At the r²SCAN+rVV10 level, BiAlRuTe5 (space group Pnma) shows a volume of 31 Å³/atom. According to r²SCAN+rVV10, SrTaCu2As3 (space group P2221) has a volume of 21 Å³/atom. At the r²SCAN+rVV10 level, Al2SnO5 (space group P-3m1) shows a volume of 12 Å³/atom. At the r²SCAN+U level, CaCrSi2O6 (space group No. 15) shows a volume of 12 Å³/atom. At the r2SCAN level, InO (space group I4/mmm) shows a volume of 18 Å³/atom. At the r2SCAN level, CuIrO3 (space group No. 10) shows a volume of 11 Å³/atom. According to r2SCAN, ScZrVFe3 (space group P63mc) has a volume of 15 Å³/atom. According to r²SCAN+U, CuPtO2 (space group No. 53) has a volume of 12 Å³/atom. According to r²SCAN+rVV10, Cr2Re4O16(O2)·12H2O (space group No. 2) has a volume of 11 Å³/atom. At the r²SCAN+rVV10 level, MgSb2S4 (space group Pbam) shows a volume of 27 Å³/atom. According to r²SCAN+rVV10, NbO(SeO3)F (space group No. 14) has a volume of 15 Å³/atom. According to r2SCAN, ZrTi2Mo2N5 (space group C2/m) has a volume of 10 Å³/atom. At the r²SCAN+U level, LiCu3O4 (space group No. 12) shows a volume of 10 Å³/atom. At the r²SCAN+U level, Mn3F8 (space group No. 2) shows a volume of 13 Å³/atom. According to PBEsol, TiCr2Ga (space group Fm-3m) has a volume of 13 Å³/atom. According to PBEsol, Nb4Si (space group P21/m) has a volume of 17 Å³/atom. At the r²SCAN+U level, Ni2FeNbO6 (space group No. 146) shows a volume of 10 Å³/atom. At the r2SCAN level, GdOs3B2 (space group P6/mmm) shows a volume of 13 Å³/atom. According to r2SCAN, Mg2AlNbO6 (space group No. 146) has a volume of 10 Å³/atom. According to r2SCAN, calcium iron arsenide (CaFe2As2) (space group No. 139) has a volume of 19 Å³/atom. In experiments on SrH2 (Pnma), the volume is 14.93 Å³/atom (293 K, diffraction). At the r2SCAN level, SrH2 (space group P4/nmm) shows a volume of 15 Å³/atom. According to r²SCAN+rVV10, CTeO5 (space group P-1) has a volume of 13 Å³/atom. At the r²SCAN+rVV10 level, B5AsN4 (space group No. 1) shows a volume of 10 Å³/atom. According to r2SCAN, LaGaO2 (space group No. 4) (no spin) has a volume of 18 Å³/atom.